Simulation summary

FeAlO4H2 (#6)
functional: DFT-r2SCAN
volume: 7.8 Å³/atom

FeCrAs (#189)
functional: DFT-r2SCAN
volume: 14.5 Å³/atom

magnesite (MgCO3) (#167)
functional: PBE0
volume: 9.3 Å³/atom
expt.: volume 9.32 Å³/atom (diffraction)

Ga2Rh3Sr (#191)
functional: DFT-r2SCAN
volume: 17.6 Å³/atom

AuYGe (#187)
functional: DFT-r2SCAN
volume: 20.9 Å³/atom
expt.: AuYGe (P63mc): volume 20.52 Å³/atom (diffraction)

Ni16Co6Si7 (#139)
functional: DFT-r2SCAN
volume: 11.2 Å³/atom

PbBa5Ge2 (#140)
functional: DFT-r2SCAN
volume: 40.6 Å³/atom

RhTi5Sb3 (#193)
functional: DFT-r2SCAN
volume: 17.9 Å³/atom

InCsO2 (#129)
functional: r2SCAN+rVV10
volume: 19.8 Å³/atom

Cr2RbSbTe2 (#187)
functional: r2SCAN+rVV10
volume: 27.4 Å³/atom

YSeF (P21/m)
functional: r2SCANh
volume: 21.4 Å³/atom
expt.: volume 21.41 Å³/atom (diffraction)

MnLuRbSe3 (#63)
functional: r2SCAN+rVV10
volume: 27.6 Å³/atom

PtNb3B4 (#47), no spin
functional: DFT-PBE
volume: 11.2 Å³/atom

CrMo2Si6 (#69)
functional: DFT-r2SCAN
volume: 12.8 Å³/atom

RuZr2Mg (#123)
functional: DFT-PBEsol
volume: 19.1 Å³/atom

Al2CaO4 (#10)
functional: DFT-r2SCAN
volume: 10.8 Å³/atom
expt.: Al2CaO4 (P21/c): volume 12.73 Å³/atom (diffraction)

BeMn2Li3P3 (#8)
functional: r2SCAN+rVV10
volume: 15.6 Å³/atom

Mo3SbTe5 (P-3m1)
functional: r2SCAN+D4
volume: 25.9 Å³/atom

WTlLiO4 (#216)
functional: DFT-r2SCAN
volume: 20.9 Å³/atom

U2CeO6 (#2)
functional: r2SCAN+U
volume: 13.7 Å³/atom

Al2Sr3P4 (#15)
functional: DFT-HSE06
volume: 24.8 Å³/atom

CsKCd2F6 (P4/mmm)
functional: DFT-HSE06
volume: 17.7 Å³/atom

CuBa3Ge5 (#157)
functional: r2SCAN+rVV10
volume: 26.6 Å³/atom

ReMoN (#186)
functional: DFT-r2SCAN
volume: 11.7 Å³/atom

UPdRa2O6 (#87)
functional: r2SCAN+rVV10
volume: 16.2 Å³/atom

Cr(OH)2F·H2O (#4)
functional: r2SCAN+U+rVV10
volume: 8.2 Å³/atom

IrFeMn4 (#65)
functional: DFT-r2SCAN
volume: 13.4 Å³/atom

FeMn2Cl6 (#136)
functional: r2SCAN+U+rVV10
volume: 21.9 Å³/atom

ReGaGe (P4/nmm)
functional: DFT-r2SCAN
volume: 14.4 Å³/atom

FeAg2O3 (#12)
functional: PBE+U
volume: 13.6 Å³/atom

InFeSr2O5 (#46)
functional: DFT-r2SCAN
volume: 14.1 Å³/atom

Mn3MgNa4As4 (#111)
functional: DFT-PBE
volume: 20.9 Å³/atom